First-principles data

crystal & symmetry & case & functional & remark & result & measured \\
\hline
TiSiC2 & P3m1, #156 & biaxially strained by +2% in the (0001) plane & PBE & doubtful & εs 23.1 & - \\
1T-titanium(IV) selenide & - & - & PBE+D3(BJ) & - & V/N 20.5 Å³/atom & volume 21.60 Å³/atom (diffraction) \\
tungsten molybdenum selenide (WMoSe4) & - & 2D sheet, uniaxial strain εyy = +2.25%, y in-plane and ⊥ shortest lattice vector & SCAN & - & calculated E_gap 1.47 eV & - \\
VTaGe4 & Pmc21 & -1% uniaxial strain along [001] & SevenNet-0 (machine-learned potential) & - & V/N 16.3 Å³/atom & - \\
strontium rhodium vanadium oxide (Sr4RhVO8) & P4/mmm, #123 & - & PBE+U & - & total magnetic moment per atom 0.00 μB per atom & - \\
Y2Lu5GaN8 & P4/mmm & - & PET-OMat-S (machine-learned potential) & - & C44 124.3 GPa; ν_VRH 0.197; isotropic aggregate VP 5.860 km s⁻¹; polycrystalline shear wave velocity 3.600 km s⁻¹; Debye temperature from elastic constants 497.4 K & - \\
BaCaMgTeO6 & F-43m, #216 & keeping the BaSrMgTeO6 lattice & PBEsol & - & calculated lowest direct band-gap energy E_dir 2.238 eV & - \\
tantalum niobium phosphide (TaNbP2) & Imm2, #44 & - & LDA & without LO-TO splitting & ω_max(Γ) 405 cm^-1 & - \\
Li2PbWO6 & P4/m & on the lattice of Li2GeWO6 & r2SCAN & - & calculated lowest direct band-gap energy E_dir 1.418 eV & - \\
GaAl2B2As5 & Imm2, #44 & - & r2SCAN & - & V/N 18.9 Å³/atom & - \\
α-quartz silicon(IV) oxide & - & -1.2% [0001] uniaxial strain & PBEsol & - & min. optical phonon freq. at Γ (imag. as negative) 125.2 cm^-1; average high-frequency dielectric constant 2.491 & unstrained SiO2 (α-quartz, P3121): electronic permittivity 2.4 \\
zinc blende indium monophosphide & F-43m, #216 & +2% (001) biaxial strain, out-of-plane dimension fixed & PET-OMat-S+D3(BJ) (machine-learned potential) & without LO-TO splitting & ω_max(Γ) 282 cm^-1 & unstrained InP (zinc blende, F-43m): highest zone-centre phonon 302 cm⁻¹ (confocal micro-Raman) \\